Benchmark for C18H10BrFNNiS10 (P1)

Volume: calculated: r2SCAN+rVV10 14.25 Å³/atom | expt.: 14.88 Å³/atom (296 K, diffraction)